Computed values

hybrid DFT (HSE06) predicts that the (11-20) surface of Cd4Se3Te (R3m) (8.7 Å film) has a mean nearest-neighbour distance of 2.629 angstrom, a film thickness (nucleus to nucleus) of 7.561 angstrom and a shortest interatomic distance of 2.591 angstrom. DD-r2SCANH gives Bi substituting for Sn in HfSnPt2S8 (Cm) (1 in 4) (remark: doubtful) a calculated largest gap near EF of 0.756 eV and a calculated energy gap between occupied and unoccupied states of 0.756 eV. r2SCAN-L predicts that a neutral Ga vacancy (site 2 of 2) in InGaAs2 (I-42m) (32-atom cell, from the pure elements) (remark: doubtful: it includes the strain energy of another functional's geometry) has an E_f of 3.24 eV. vdW-DF-C09 predicts that the (100) facet of Pt1 Rh3 (I4/mmm) (film thickness 5.7 Å) has a work function of 5.17 eV. DFT (PBEsol) predicts that a neutral Rh-on-Co antisite in RhCo3Sb12 (R-3) (32-atom cell, from the pure elements) has an E_f of -0.65 eV. r2SCAN+SOC gives C on the Ge site (C(Ge)) (next to 2 Ge and 2 Sn) in Ge5 Si2 Sn5 (Pm) (1 of 10 replaced) an electronic density of states near the Fermi level (within about 0.4 eV) of 0.109 states/eV per atom. hybrid DFT (HSE06) gives the (111) facet of Ge3 U1 (Pm-3m) (film thickness 9.6 Å) an electronic density of states near the Fermi level (within about 0.2 eV) of 0.680 states/eV per atom. hybrid DFT (HSE06) predicts that H substituting for O in NbO (Pm-3m) (1 in 12) has an electronic density of states near the Fermi level (within about 0.4 eV) of 0.243 states/eV per atom. r2SCAN+SOC gives the neutral Cu vacancy (V(Cu)) in Cu2 In1 Mg1 (P63/mmc) (relative to the pure elements, supercell of 32 atoms) (remark: doubtful: it includes the strain energy of another functional's geometry) an E_f of 0.63 eV. DFT (r2SCAN) predicts that Al2 Ni1 Sr1 (Cmcm) has a cell length a of 4.115 angstrom, a lattice parameter b of 11.34 angstrom and a unit-cell parameter c of 7.159 angstrom. DFT (r2SCAN) gives Os1 Se1 Te1 (P2/m) a calculated electronic band gap of 0.00 eV. hybrid DFT (HSE06) gives Cu on the Ti site (Cu(Ti)) in A15 Ti3Ir (Pm-3n) (1 of 24 replaced) an electronic density of states near the Fermi level (within about 0.4 eV) of 0.782 states/eV per atom. BEEF-vdW gives Ag on the Cu site (Ag(Cu)) in Al2 Cu1 Fe1 Pt2 Ti2 (P-4m2) (1 of 4 replaced) an electronic density of states near the Fermi level (within about 0.4 eV) of 0.538 states/eV per atom, a spin polarization around the Fermi energy of 17.10 %, a total spin magnetic moment of the cell of 6.245 μB and a highest spin moment of any atom of 1.680 μB. hybrid DFT (HSE06) predicts that the (010) facet of Ag1 Au1 K2 S2 (C2/m) (film thickness 6.3 Å) has a mean nearest-neighbour distance of 2.619 angstrom, a film thickness (nucleus to nucleus) of 3.765 angstrom and a shortest interatomic distance of 2.331 angstrom. HISS predicts that the (100) surface of AgZnVO4 (I-4) (10.1 Å film) has a calculated direct band gap of 4.785 eV. optB88-vdW gives the (11-20) facet of Pd1 Rh1 (P3m1) (film thickness 9.5 Å) a work function of 5.11 eV. DFT (PBEsol) gives As1 La4 P1 Te2 (Pmm2) a volume of 30.1 Å³/atom. DFT (r2SCAN) gives Sb substituting for Te (site 3 of 5) in W4Se3Te5 (P3m1) (1 in 15) a calculated energy gap between occupied and unoccupied states of 0.000 eV. SevenNet-l3i5+D3(BJ) (machine-learned potential) predicts that the neutral Ag vacancy (V(Ag)) in Ag1 K1 Se1 (P4/nmm) (relative to the pure elements, supercell of 24 atoms) has an E_f of 0.43 eV. hybrid DFT (HSE06) predicts that the (010) surface of HfZr3Nb (P-1) (7.0 Å film) has a calculated electronic band gap of 0.00 eV. DFT-LDA gives Al on the Pt site (Al(Pt)) (site 2 of 2) in Cu7 Pt4 Rh1 (P-3m1) (6.25% Al substitution) an electronic density of states near the Fermi level (within about 0.4 eV) of 0.537 states/eV per atom. DFT (r2SCAN) predicts that beta-LFP has a cell length a of 5.600 angstrom, a lattice parameter b of 8.216 angstrom and a unit-cell parameter c of 6.128 angstrom. DFT (PBEsol) gives a (100) film of HgTlCl (about 9 Å thick (on the ordered crystal's own axes), with Br for the outermost Cl) an electron affinity (EA) of 4.02 eV. DFT (r2SCAN) gives Au1 Cu1 Zn2 (Pmmn) an electronic density of states near the Fermi level (within about 0.2 eV) of 0.261 states/eV per atom. HSE12s predicts that Ba2 F6 Ni1 (P-3m1) has a total magnetic moment per atom of 0.22 Bohr magnetons per atom. DFT-LDA gives the (101) facet of Rh1 Sn2 (I4/mcm) (film thickness 6.4 Å) (remark: doubtful: it includes the strain energy of another functional's geometry) a surface formation energy of 1.16 J m⁻². MACE-MPA-0 (machine-learned potential) gives copper diphosphide (P21/c) a volume of 16.2 Å³/atom. Experimentally, it has a volume of 16.14 Å³/atom (diffraction). PBEsol+DMFT gives the (11-20) facet of ordered CrW0.5Mo0.5N2 (P-6m2) (film thickness 5.6 Å) a calculated electronic band gap of 0.00 eV. r2SCAN+D3(BJ) predicts that AuTe2Br (P1) has a polycrystalline shear modulus in the Voigt-Reuss-Hill approximation of 9.46 GPa, a Hill Young's modulus EH of 26.12 GPa and a Hill-averaged Poisson ratio of 0.380. hybrid DFT (HSE06) gives a (001) film of Ca2PtAs2 (about 10 Å thick (on the ordered crystal's own axes), with Sb for the outermost As) an electronic density of states near the Fermi level (within about 0.2 eV) of 0.329 states/eV per atom. hybrid DFT (HSE06) predicts that the (110) facet of ordered Cs0.8K0.2Au (P4/mmm) (film thickness 5.9 Å) (remark: doubtful: it includes the strain energy of another functional's geometry) has a surface formation energy of 0.13 J m⁻². DFT (PBEsol) predicts that Zr3TiO8 (Pm) has a strong-absorption edge at α = 10 × 10⁴ cm⁻¹ of 3.491 eV, a R at 589 nm of 15.72 %, an optical extinction coefficient at a wavelength of 589 nm of 0.000, a n(193 nm) of 2.189 and an optical extinction coefficient at a wavelength of 193 nm of 1.233.